GLLB-SC predicts that BeCdGe2As4 (I-4) (+1% uniaxial strain along [001]) has a calculated minimum vertical band gap of 0.701 eV.

r2SCAN predicts that B-Ta2O5 (at 3 GPa) has a V/N of 11.7 Å3/atom. When Ta2O5 (Pmmm) at ambient pressure is measured, the volume is 12.73 Å³/atom (diffraction).

LDA gives VPdGa2 (P4/mmm) a calculated band gap of 0.00 eV.

LDA gives Ba2OPo (P4/nmm) a Debye characteristic temperature from elastic data of 174.7 K.